| Crystal | Space group | System | Theory | Remark | Result | expt. |
|---|---|---|---|---|---|---|
| tetragonal Nb4N5 | I4/m | - | r²SCAN+rVV10 | - | net magnetization 0.0 μB/atom | - |
| monoclinic Zn2Sn2Sb3As(20-1) surface | C2 | - | r²SCAN+rVV10 | - | specific surface energy 0.7 J/m² | - |
| GaAl2N3 | Cmc21 | - | a calculation of effective masses (r²SCAN on HSE06's structure, without spin-orbit coupling) | - | DOS effective mass of electrons mde 0.29 m0; m*_DOS,h 1.64 m0; avg. mh* 1.14 m0; closest approach in energy of the next band to the lowest conduction band in the vicinity of the CBM 1.64 eV; effective electron mass mn* in the direction of lowest mass 0.29 m0; electron effective mass in the heaviest direction 0.30 m0 | - |
| monoclinic LiBi4Nb3O14 | C2/c | - | evGW0 | - | calculated bandgap 4.4 eV | band gap = 3.0 eV (UV-visible spectra) |
| monoclinic Cu2ZnSnTe3Se | Cm | - | DFT-r2SCAN | without scattering by electrons | κph,a (300 K, r2SCAN BTE) 7.88 W/m·K; b-axis κl at T = 300 K obtained by solving the BTE with the r²SCAN functional 7.78 W/m·K; r2SCAN BTE lattice thermal conductivity along c at 300 K 7.26 W/m·K; lattice contribution to the thermal conductivity at 300 K (directional average, single isotope per element, r2SCAN + BTE) 7.61 W/m·K; largest principal value of the r2SCAN BTE lattice thermal conductivity tensor at 300 K 7.90 W/m·K | - |
| FeB-type TiB | - | - | DFT-r2SCAN | - | mass density 4.60 g/cm3; decomposition energy ΔEd (compound minus competing phases) -19 meV per atom; cohesive energy Ec 6.33 eV per atom; DOS at the Fermi level 0.45 per eV per atom | density = 4.5 g/cm³, cohesive energy = 279 kcal/mol, or 6.05 eV per atom (298 K) |
| orthorhombic ordered Mg0.25Cd0.75Te | Amm2 | - | AMSET without the carriers' screening of phonons (r²SCAN's bands fitted to HSE06's, with spin-orbit coupling) | - | relative contribution of polar optical phonons to electron scattering in the pure crystal at 600 K 96 %; thermoelectric power factor (PF) anisotropy ratio, best/worst axis, with electron doping optimised for the best axis (AMSET, T = 600 K) 1.1; AMSET-calculated best-axis power factor (PF) at 600 K, maximized over electron concentration 4.3 μW/(cm K²); AMSET n-type conductivity at 600 K for n = 10¹⁹ cm⁻³ 192 S/cm; AMSET-calculated mobility at 600 K for an electron concentration of 10¹⁹ cm⁻³ 120 cm2/V·s | - |
| hexagonal InNbS2 | P-6m2 | - | DFT-r2SCAN | - | calculated bandgap 0.0 eV | - |
| monoclinic Cd2SbAs2I | C2/c | - | r²SCAN+rVV10 | - | mass density 5.97 g/cm3; decomposition energy ΔEd (compound minus competing phases) -4 meV per atom; cohesive energy Ec 2.43 eV per atom | - |
| perovskite NdRhO3 | - | - | DFT-HSE06 | - | heat of formation -2.3 eV per atom | - |
| orthorhombic Hf6PtC4 | Cmcm | - | r²SCAN+rVV10 | - | mean atomic volume 14 Å^3/atom | - |
| orthorhombic PbO2 | Pnma | - | r²SCAN+rVV10 | - | compression modulus 119 GPa | bulk modulus = 225 GPa (PbCl2 type) |
| orthorhombic Na2PtO2 | Immm | - | DFT-HSE06 | - | calculated bandgap 3.1 eV | - |
| Ag2Au3Zn3 | Immm | (110) surface | DFT-PBEsol | - | specific surface energy 1.1 J/m² | - |
| tetragonal BeCdGe2As4 | I-4 | - | DFT-r2SCAN | - | minimum Grüneisen parameter of zone-center modes above 50 cm⁻¹ -1.03; Gruneisen parameter of the highest-frequency Gamma-point phonon 1.65; pressure derivative of the highest zone-centre vibrational frequency 11.40 cm⁻¹ per GPa; maximum phonon frequency ω_max at the Gamma point (no NAC) 470 cm-1; dω/dP of the highest Raman-active mode 11.40 cm⁻¹ per GPa; bulk modulus from hydrostatic compression 68 GPa | - |
| tetragonal AgZn2InSe4 | I-42m | temperature: 900, bands: hse06, carriers: electrons, doping: 19 | strained cells' levels (r²SCAN, without spin-orbit coupling) | - | deformation potential constant E1 for electrons 5.1 eV | - |
| tetragonal CaCu9Ga4 | I4/mcm | - | DFT-r2SCAN | - | mean atomic volume 14 Å^3/atom | - |
| GaSnS3 | P-31m | - | r²SCAN+rVV10 | - | heat of formation -0.4 eV per atom | - |
| trigonal LaHfSbO6 | P312 | - | r²SCAN, of the electrons alone, at long wavelengths | - | refractive index anisotropy (Δn) 0.121; index of refraction (n) 1.953 | - |
| triclinic Sc2VO5 | P1 | - | DFT-r2SCAN | - | compression modulus 179 GPa | - |
| FeAsTe | P21/c | - | AMSET without the carriers' screening of phonons (r²SCAN's bands fitted to HSE06's, with spin-orbit coupling) | - | relative contribution of polar optical phonons to electron scattering in the pure crystal at 600 K 81 %; thermoelectric power factor (PF) anisotropy ratio, best/worst axis, with electron doping optimised for the best axis (AMSET, T = 600 K) 4.4; AMSET-calculated best-axis power factor (PF) at 600 K, maximized over electron concentration 141.0 μW/(cm K²); AMSET n-type conductivity at 600 K for n = 10¹⁹ cm⁻³ 23 S/cm; AMSET-calculated mobility at 600 K for an electron concentration of 10¹⁹ cm⁻³ 14 cm2/V·s | - |
| orthorhombic ordered Sr0.75Ca0.25O(201) surface | Cmmm | - | DFT-r2SCAN | - | specific surface energy 0.6 J/m² | - |
| rhombohedral Ni2FeSbO6(11-23) surface | R3 | - | r²SCAN+U | may be polar | specific surface energy 1.5 J/m² | - |
| tetragonal Zn2GeSiP4(211) surface | I-4 | - | r²SCAN+rVV10 | - | specific surface energy 1.2 J/m² | - |